| Compound | Symmetry | Theory | Remark | ΔEf [eV atom⁻¹] | expt. |
|---|---|---|---|---|---|
| ZnAl2SnAs4 | I-42m, #121 | SCAN | doubtful: it includes the strain energy of another functional's geometry | -0.4 | - |
| BaCo2GeP | I4mm, #107 | r²SCAN | - | -0.6 | - |
| TiWAl | P63/mmc, #194 | r²SCAN | - | -0.2 | - |
| Ta3Mo3Pt2 | R32, #155 | PET-MAD-S 1.6 (machine-learned potential) | - | -0.3 | - |
| LuAg2In | Fm-3m, #225 | GGA-PBEsol | - | -0.4 | - |
| VWN | P31m, #157 | HSE | doubtful: it includes the strain energy of another functional's geometry | -0.6 | - |
| ordered Hf0.25Zr0.25Ti0.5N | I4/mmm, #139 | GGA-PBEsol | - | -1.9 | - |
| Sc3Ru2Rh | P-3m1, #164 | optB88-vdW | doubtful: it includes the strain energy of another functional's geometry | -0.8 | - |
| CoAsS4 | C2/m, #12 | rVV10 | - | -0.3 | - |
| CuAgGeS2Te | Cm, #8 | PBEsol+D3(BJ) | doubtful: it includes the strain energy of another functional's geometry | -0.2 | - |
| Cr5NiPt2N2 | I4/mmm, #139 | GGA-PBEsol | doubtful | -0.3 | - |
| BeZnCd2S4 | P-42m, #111 | SevenNet-0 (machine-learned potential) | - | -0.7 | - |
| CsAlTe2 | C2, #5 | GGA-PBEsol | - | -0.8 | - |
| MoMn2Si | Fm-3m | HSE | doubtful: it includes the strain energy of another functional's geometry | 0.5 | - |
| ordered AuAlS0.5Se1.5 | C2, #5 | GGA-PBEsol | - | -0.5 | - |
| Hf5TiS6 | P-62m, #189 | GGA-PBEsol | - | -1.7 | - |
| V3Cr7W2 | Immm, #71 | GGA-PBEsol | - | -0.1 | - |
| BeZnSe2 | Cm | GGA-PBEsol | - | -0.7 | - |
| CsAlSeS | Ama2, #40 | PET-OMAD-S (machine-learned potential) | - | -1.2 | - |
| Ga8PAs3Sb4 | R3m | r²SCAN | - | -0.3 | - |
| CsRbS | P63/mmc, #194 | r²SCAN | - | -1.2 | - |
| SnSi5C6 | Pmm2, #25 | HSE | - | -0.1 | - |
| Zr2TaSe4Te2 | P3m1, #156 | HSE06+D3(BJ) | - | -1.1 | - |
| ordered In0.25Ga0.5Al0.25Sb | Cm, #8 | r²SCAN | - | -0.2 | - |
| CaZrGa | P4/nmm, #129 | vdW-DF3-opt2 | - | -0.3 | - |
| CsMgBiBr6 | P312 | PET-OMat-S (machine-learned potential) | - | -1.4 | - |
| HfNi2Cu | P4/mmm, #123 | r²SCAN | - | -0.3 | - |
| ordered ZnIn0.5Ga0.5 | P4/mmm, #123 | r2SCAN+rVV10 | - | 0.1 | - |
| MgZn2O3 | P-4m2, #115 | LDA | doubtful: it includes the strain energy of another functional's geometry | -2.1 | - |
| PtSi | Cmcm, #63 | HSE | doubtful: it includes the strain energy of another functional's geometry | -0.7 | PtSi (Pnma): formation enthalpy -120 kJ/mol (298.15 K) |
| RuPt2Li | P4/mmm | GGA-PBEsol | - | -0.2 | - |
| Fr2AsIBr4 | I4mm, #107 | r²SCAN | - | -1.3 | - |